Within r2SCAN, As₃GaIn₄Sb₂ (space group Imm2) (under biaxial strain of +0.75% in the (010) plane) is found to have an average volume per atom of 24.6 Å3/atom.

Within LDA (VWN), Pd₅SnTe₂ (space group I4/mmm) (under biaxial strain of +2% in the (001) plane) is found to have a DOS near E_F (about ±0.2 eV) of 0.465 states/eV per atom.

Al₄Co₅Mo₂Ni (space group I4/mmm) was studied in OFR2, where its heat of formation equals -0.39 eV/atom.

RuTa₅ (space group Cmmm) was studied in r2SCAN, where its DOS near E_F (about ±0.2 eV) equals 0.741 states/eV per atom.

Fe₃Pd₄RuSc₈ (space group I4/mmm) (at 6 GPa) was studied in r2SCAN, where its lattice parameter a equals 6.339 Å, its c equals 12.61 Å, its mass per unit volume equals 6.907 g/cc, its average nearest-neighbor distance equals 2.701 Å, its minimum first-shell coordination distance d_min of Sc equals 2.665 Å and its longest center-to-vertex distance in the Sc coordination polyhedron equals 3.357 Å.

HfCuGa2 (space group Cmcm) (at 4 GPa) was studied in HSE06, where its DOS near E_F (about ±0.2 eV) equals 0.348 states/eV per atom.

Within HSE06, Cl₂CrF (space group Immm) (remark: doubtful: the k-points may have missed a band edge, or a crossing of bands) is found to have an electron effective mass m* of 1.12 m0.

Within OFR2, MgNi3O4 (space group Pm-3n) is found to have a DOS near E_F (about ±0.4 eV) of 0.286 states/eV per atom.

Cu3Au-type Ni₃Pt (under biaxial strain of -1% in the (111) plane) was studied in r2SCAN (remark: doubtful), where its magnetic moment per atom equals 0.70 μB per atom. As measured, unstrained Ni3Pt (Cu3Au type (L1_2), ordered, Pm-3m) has a saturation moment per atom of 0.38 μB (annealed, ordered; extrapolated to 0 K).

Within PET-MAD-S 1.6 (machine-learned potential), Mo₇Ta (space group Immm) is found to have a heat of formation of -0.06 eV/atom.

Ba2LaAcO4Br2 (space group Amm2) (on the lattice of Ba2LaAcO4I2) was studied in PBEsol, where its lowest photon energy hν with α ≥ 10 μm⁻¹ equals 4.365 eV, its reflectivity at 589 nm equals 12.95 %, its refractive index at a wavelength of 589 nm equals 2.124, its extinction coefficient k at 589 nm equals 0.000, its refractive index at a wavelength of 193 nm equals 2.340 and its extinction coefficient k at 193 nm equals 1.197.

Co₂Si₃TiZr₂ (space group Cmc2₁) was studied in r2SCAN+rVV10, where its heat of formation equals -0.82 eV/atom.

Within OFR2, fcc elemental rhodium (under biaxial strain of -2% in the (110) plane) is found to have an average volume per atom of 13.2 Å3/atom. Experiment gives unstrained Rh (Fm-3m) a volume of 13.75 Å³/atom (diffraction).

Within rVV10, C₇H₅Br₂NO₂ (space group P1̄) (-3% [001] uniaxial strain, lateral dimensions fixed) is found to have a m_h* (harmonic average over directions) of 2.685 m0, a ΔE vs. the undeformed cell of 0.791 meV/atom and a tension-positive uniaxial stress of -0.752 GPa.

C₅H₁₂Te₄ (space group I4̄) was studied in r2SCAN+rVV10, where its mass per unit volume equals 3.176 g/cc, its average nearest-neighbor distance equals 1.333 Å, its lattice parameter a equals 8.651 Å and its mean first-shell distance at the Te site equals 1.671 Å.

Within PBEsol, AsGaIn₃Sb₃ (space group R3m) (under biaxial strain of +1.6% in the (101̄0) plane) is found to have an average volume per atom of 32.1 Å3/atom.

Within rev-vdW-DF2, CGePb (space group P3̄m1) is found to have a calculated E_gap of 0.00 eV.

AgAlO2 (space group P63/mmc) was studied in r2SCAN0, where its calculated E_gap equals 3.94 eV. As measured, AgAlO2 (Pna21) has a band gap of 2.95 eV (powder).

Hf4TaSe8Te2 (space group P3m1) was studied in HSE06, where its DOS near E_F (about ±0.4 eV) equals 0.214 states/eV per atom.

C₈H₈OSe₂ (space group P1̄) (at 0.5 GPa) was studied in rVV10 (remark: doubtful: the cell isn't fully relaxed), where its electron effective mass m* equals 3.49 m0.

Within r2SCAN, B2 AlIr (space group Pm3̄m) (at 12 GPa) (remark: without LO-TO splitting) is found to have a highest phonon wavenumber at q = 0 (without LO–TO splitting) of 326 cm-1.

Within WC, Au₄PdY (space group F4̄3m) is found to have a calculated E_gap of 0.00 eV.

Within r2SCAN, InNbO₈P₂ (space group C2/m) (at 9 GPa) (remark: doubtful: the result may have an error that comes from the set-up or the analysis) is found to have a reflectivity at 589 nm of 5.354 %, a refractive index at a wavelength of 589 nm of 1.600 and an extinction coefficient k at 589 nm of 0.046.

Within LDA, N₂OTi₃ (space group C2/m) (lattice parameters set to Ti₃C₂O values) is found to have a DOS near E_F (about ±0.4 eV) of 0.467 states/eV per atom.